ScNi (Pm-3m)
functional: vdW-DF-cx
volume per atom: 15.3 Å³/atom
measured: volume = 15.94 Å³/atom (diffraction)

α-CuN3
functional: LAK
volume per atom: 13.7 Å³/atom

tetragonal scheelite BiVO4
functional: PBE0
volume per atom: 12.7 Å³/atom
measured: BiVO4 (Pbcn): volume = 13.51 Å³/atom (diffraction)

Re2O7 (P212121)
functional: r2SCAN+rVV10
volume per atom: 13.8 Å³/atom
measured: volume = 14.38 Å³/atom (diffraction)

TaCl4 (C2/m)
functional: MACE-MPA-0 (a learned potential that was trained on PBE), at its own relaxed structure and not DFT's
remark: in space group Immm
volume per atom: 29.5 Å³/atom
measured: volume = 24.57 Å³/atom (diffraction)

fcc Ca
functional: rev-vdW-DF2
volume per atom: 40.6 Å³/atom
measured: volume = 43.93 Å³/atom (298 K, diffraction)

matlockite-type BaClF (P4/nmm)
functional: PBE+D3
volume per atom: 23.2 Å³/atom
measured: volume = 23.56 Å³/atom (diffraction)

α-MnAs (P63/mmc)
functional: PBE0
volume per atom: 18.7 Å³/atom
measured: MnAs (Pnma): volume = 16.73 Å³/atom (diffraction)